Calculated properties

TiTaAl [P63/mmc] | r²SCAN+rVV10 | volume 16.4 Å³ per atom
wolframite-type MgMoO4 [P2/c], Pb substituting for Mg, 1 in 4 | DFT-PBEsol | substitution energy 4.25 eV
TaTcIrAl [F-43m] | rev-vdW-DF2 | calculated band gap 0.00 eV
CoNiRu2Cu3 [Imm2] | PET-OMat-S (machine-learned potential) | bulk modulus 177 GPa
WPd4(0 0 1) surface [I4/m], 7.6 Å slab | r²SCAN+SOC | work function 4.87 eV
HfS2Cl2, Te_Cl defect in a sheet, 1-in-12 replacement | DFT-PBEsol | electron affinity 5.34 eV
Ta4AlSi [P4/mcc], neutral B_i defect, simulation box of 24 atoms | r²SCAN+rVV10 | density of states within about 0.4 eV of the Fermi level 0.517 states/eV per atom
Nb2Ni2GeSi [Pmc21] | r²SCAN+rVV10 | density of states within about 0.4 eV of the Fermi level 0.587 states/eV per atom
Zr2VNi3 [R-3m], neutral Ni_V defect, simulation box of 24 atoms | MS1 | density of states within about 0.4 eV of the Fermi level 1.082 states/eV per atom
Sb3O4Cl [P2/c] | DFT-HSE06 | calculated widest gap near the Fermi level 4.029 eV | calculated gap between filled and empty levels 4.029 eV
Hf5Ru4Co(1 0 1) surface [P4/mmm], 9.4 Å slab | MGGAC | density of states within about 0.2 eV of the Fermi level 0.377 states/eV per atom
In3Ga2As4Sb [Cm], neutral Ga_In defect (site 2 of 3), pure-element reservoirs, 30-atom supercell | DFT-r2SCAN | defect formation energy 0.00 eV
AgAuS2 [P-1], Zn_Ag defect, 1-in-9 replacement | DFT-r2SCAN | substitution energy -0.51 eV
Pb2FeTaO6(1 0 0) surface [I4/m], 11.2 Å slab | DFT-HSE06 (remark: not the ground state) | net moment 0.50 μB per atom
VPd2NiGe2(1 0 0) surface [P21/m], 12.4 Å slab | DFT-r2SCAN | surface energy 0.98 J/m²
FrZnAs [P-6m2], In_Zn defect, 1-in-12 replacement | DFT-PBEsol | density of states within about 0.4 eV of the Fermi level 0.226 states/eV per atom
AlGaS2Se [Cc] | DFT-r2SCAN (remark: doubtful) | hole mass (harmonic mean over directions) 1.985 m_e
RuIr2Co [I4/mmm] | DFT-r2SCAN | density of states within about 0.2 eV of the Fermi level 1.055 states/eV per atom | mean Fermi velocity 4.491 10⁵ m/s | spin polarisation near the Fermi level -2.11 % | largest spin moment on one atom 1.690 μB
stishovite (SiO2) [P42/mnm], Cr_Si defect, 1-in-16 replacement | SOGGA11-X | calculated widest gap near the Fermi level 4.392 eV | calculated gap between filled and empty levels 4.392 eV | net spin moment of the cell 2 μB | largest spin moment on one atom 1.984 μB [experiment: undoped SiO2 (P42/mnm): optical gap 8.75 eV (single crystal, 290 K, optical absorption threshold)]
Ni2SiO4 [Fd-3m] | PBEsol+U | largest spin moment on one atom 1.732 μB [experiment: Ni2SiO4 (Pnma): ordered moment 2.03 μB (for Ni, 2 K, neutron powder diffraction)]
V4GeSiN2 [P-6m2] | DFT-r2SCAN | density of states within about 0.2 eV of the Fermi level 0.815 states/eV per atom
Cu2MoTe4 [P-42m] | r²SCAN+rVV10 | volume 28.2 Å³ per atom
SrCaTi2N4 [P4mm], neutral V_Ti defect (site 1 of 2), simulation box of 32 atoms | DFT-r2SCAN | mean outward shift of the defect site's first shell of neighbours 0.148 Å | largest shift of a host atom 0.232 Å
MgTiZn6 [P4/mmm] | DFT-r2SCAN | lattice constant a 3.965 Å | lattice constant c 7.698 Å
Ir6Zn5Ge [Cmmm], (010) surface, 19.1 Å film | DFT-r2SCAN | work function 4.95 eV
SrAuF4 [I4/mcm], neutral Au_i defect, pure-element reservoirs, 24-atom supercell | SevenNet-0 (machine-learned potential) | defect formation energy 1.87 eV
ordered PtS0.75Se1.25, Bi_Pt defect (site 4 of 4) in a sheet, Bi doping level: 25% | DFT-r2SCAN | lattice constant a 3.697 Å | lattice constant b 12.95 Å | height between the outermost atoms 2.985 Å | mean distance from the doped site to its 6 nearest neighbours 2.812 Å | change in area per atom 4.373 %
Sb2Se2Te [R-3m], Fe_Sb defect, 1-in-14 replacement | r²SCAN+rVV10 | net spin moment of the cell 5 μB | largest spin moment on one atom 3.662 μB
Ru3Co2Ni [P3m1] | DFT-r2SCAN | elastic constant C13 146.8 GPa | elastic constant C33 456.4 GPa | elastic constant C44 107.6 GPa | largest spin moment on one atom 2.016 μB | Poisson's ratio (Hill average) 0.278 | longitudinal speed of sound in a polycrystal 6.413 km/s
Rh2NiInC [P4/mmm], neutral V_In defect, simulation box of 30 atoms | TM | density of states within about 0.4 eV of the Fermi level 0.485 states/eV per atom
MgSn2Sb2 [Cmc21], (110) surface, 9.1 Å film | DFT-PBEsol | surface energy 0.55 J/m²
CaAg2Ga [R-3m], (10-10) surface, 6.5 Å film | DFT (LDA) | work function 3.63 eV